First-principles data

Hg5ZnS2Te4 in P3m1
functional: PET-OMAD-S (machine-learned potential)
remark: without LO-TO splitting
highest-frequency Γ mode without LO–TO splitting: 293 cm-1

BaSrLi4 in Immm
functional: r²SCAN
remark: without LO-TO splitting
highest-frequency Γ mode without LO–TO splitting: 287 cm-1

delafossite CuAlO2 in R-3m, +1% biaxial strain in the (10-10) plane
functional: LDA
remark: without LO-TO splitting
highest-frequency Γ mode without LO–TO splitting: 755 cm-1
experiment: unstrained CuAlO2 (delafossite, R-3m): highest zone-centre phonon 767 cm⁻¹ (powder, Raman spectroscopy)

ordered Cs1.5Rb0.5Te in P-4m2
functional: PBEsol
remark: without LO-TO splitting
highest-frequency Γ mode without LO–TO splitting: 80 cm-1

GaAl3AsSb3 in Amm2, at 2 GPa
functional: PBEsol
remark: without LO-TO splitting
highest-frequency Γ mode without LO–TO splitting: 356 cm-1

cubic boron arsenide in F-43m, [001] axis strained by +3%, remaining dimensions unchanged
functional: r²SCAN
remark: without LO-TO splitting
highest-frequency Γ mode without LO–TO splitting: 677 cm-1
experiment: unstrained BAs (zinc blende, F-43m): highest zone-centre phonon 698 cm⁻¹ (single crystal, 294 K, Raman spectroscopy)

AuLaO2 in R-3m
functional: PBEsol
remark: without LO-TO splitting
highest-frequency Γ mode without LO–TO splitting: 642 cm-1

ScAsS in P4/nmm
functional: PBEsol
remark: without LO-TO splitting
highest-frequency Γ mode without LO–TO splitting: 284 cm-1

SnGe3O6 in R3, at 1 GPa
functional: rVV10
remark: without LO-TO splitting
highest-frequency Γ mode without LO–TO splitting: 606 cm-1

β-molybdenum monoboride in Cmcm
functional: optB88-vdW
remark: without LO-TO splitting
highest-frequency Γ mode without LO–TO splitting: 658 cm-1

Cd8Al in I4/mmm
functional: PBEsol
remark: without LO-TO splitting
highest-frequency Γ mode without LO–TO splitting: 160 cm-1

ordered W0.25Mo0.75SeTe in P3m1
functional: rVV10
remark: without LO-TO splitting
highest-frequency Γ mode without LO–TO splitting: 318 cm-1

Se in C2/m, at 4 GPa
functional: rVV10
remark: without LO-TO splitting
highest-frequency Γ mode without LO–TO splitting: 336 cm-1
experiment: Se (trigonal, P3121) at ambient pressure: highest zone-centre phonon 233 cm⁻¹ (vibrational spectroscopy)

Ga7P3Bi2Sb2 in R3m
functional: PBEsol
remark: without LO-TO splitting
highest-frequency Γ mode without LO–TO splitting: 345 cm-1

K4InI3Br2 in C2/m, +3% uniaxial deformation along [010]
functional: r²SCAN
remark: without LO-TO splitting
highest-frequency Γ mode without LO–TO splitting: 126 cm-1

MoSi2 (molybdenum disilicide) in P4/mmm
functional: r²SCAN
remark: without LO-TO splitting
highest-frequency Γ mode without LO–TO splitting: 447 cm-1
experiment: MoSi2 (I4/mmm): highest zone-centre phonon 440 cm⁻¹ (Raman scattering)